PET-OMAD-S (machine-learned potential) predicts that MgS4SnTl2 [I-42m] has a bulk modulus B of 31 GPa.
MS1 gives AtClH8N2 [F-43m] an average volume per atom of 12 Å3/atom.
r2SCAN meta-GGA gives CuGa2Ir2Ti2V [P-4m2] a ΔH_f of -0.7 eV atom⁻¹.
r2SCAN meta-GGA gives CrNb4 [I4/m] (remark: without LO-TO splitting) a highest-frequency Γ mode without LO–TO splitting of 234 cm⁻¹.
BLYP predicts that Bi2OPb4 [I4/mmm] (remark: without LO-TO splitting) has a highest-frequency Γ mode without LO–TO splitting of 96 cm⁻¹.
r2SCAN meta-GGA predicts that ordered ZnS0.8Te0.2 [P3m1] (remark: without LO-TO splitting) has a highest-frequency Γ mode without LO–TO splitting of 339 cm⁻¹.
r2SCAN meta-GGA gives HgMg3S3Se [Cm] a softest optical mode frequency at q = 0 (negative if unstable) of 34.92 cm⁻¹.
As measured, CdS (P63mc) has a volume of 25.12 Å³/atom (diffraction). PET-OMAD-S (machine-learned potential) gives hexagonal CdS an average volume per atom of 25 Å3/atom.
DD-r²SCANH gives RbB2NbO6 [R-3] (on the lattice of KB2NbO6) a calculated E_g of 5.6 eV.
PET-OMAD-S (machine-learned potential) predicts that AgCu5 [P4/mmm] (+0.75% uniaxial strain along [110]) (remark: without LO-TO splitting) has a highest-frequency Γ mode without LO–TO splitting of 245 cm⁻¹.
PET-OMat-S (machine-learned potential) predicts that As2Ca4HI [R-3m] has an elastic tensor component C44 of 19.64 GPa, a VRH Poisson's ratio of 0.281, a longitudinal wave speed c_L in a polycrystal of 3.782 km s⁻¹, a speed of sound (shear waves, polycrystal) of 2.088 km s⁻¹ and a Θ_D (elastic) of 231.2 K.
optB88-vdW predicts that Ir2MgSn2 [P-3m1] (+1.5% biaxial strain parallel to (11-20), zero out-of-plane strain) has an electronic DOS in a window of about ±0.2 eV centered on the Fermi energy of 0.420 states/eV per atom.
DFT-LDA gives ordered GaP0.6As0.4 [Imm2] a direction-averaged hole mass m_h (harmonic mean) of 0.163 m_e.
r²SCAN+D3(BJ) gives Tl2O2ClI [Pmm2] an average volume per atom of 24 Å3/atom.
HSEsol gives CaF6Re [R-3] (+1% isotropic strain within the (11-20) plane) a calculated E_g of 3.8 eV.
DFT-LDA predicts that HfTaNb2N4 [P4mm] has an electronic DOS in a window of about ±0.2 eV centered on the Fermi energy of 0.420 states/eV per atom.
r2SCAN meta-GGA gives Ag2Nb [P6/mmm] (at a pressure of 12 GPa) a unit-cell parameter a of 4.575 Å, a lattice constant c of 2.649 Å, a calculated density of 10.67 g/cm^3, a nearest-neighbor distance averaged over all atoms of 2.644 Å and an average of the 11 shortest interatomic distances from the Ag site of 2.814 Å.
As measured, unstrained Bi4O7 (P-1) has a volume of 15.47 Å³/atom (diffraction). r2SCAN meta-GGA predicts that Bi4O7 [P-1] (-1.5% isotropic strain within the (100) plane) has an average volume per atom of 15 Å3/atom.
r²SCAN+D4 predicts that MgCdZnO3 [P-3m1] (-3% uniaxial strain along [0001]) has a strain-induced change in total energy of 7.267 meV atom⁻¹ and a uniaxial stress (+ tensile, − compressive) of -7.181 GPa.
r²SCAN-L gives AuSiSr [P63/mmc] a calculated E_g of 0.0 eV.
r2SCAN meta-GGA gives NiRh2Ti3 [P4/mmm] (lattice parameters set to Ti3IrRh2 values) an electronic DOS in a window of about ±0.2 eV centered on the Fermi energy of 1.255 states/eV per atom.
DFT (PBEsol) predicts that Mg7Se2Te5 [R3m] ([11-20]–[0001] shear strain: +3.6%) has a calculated direct band gap of 1.755 eV.
Experimentally, FePt (P4/mmm) has an ordered moment of 2.8 μB (for Fe, by neutron diffraction, on a bulk sample). r²SCAN-L predicts that FePt [P4/mmm] (on the lattice of TaPt) has an electronic DOS in a window of about ±0.2 eV centered on the Fermi energy of 0.771 states/eV per atom, a mean Fermi velocity ⟨v_F⟩ of 4.643 10⁵ m/s, a spin polarization P close to the Fermi level of -52.46 % and a largest on-site spin moment of 3.216 μB.
DFT-LDA gives C6N6O3 [P63/m] (at a pressure of 4 GPa) an average volume per atom of 10 Å3/atom.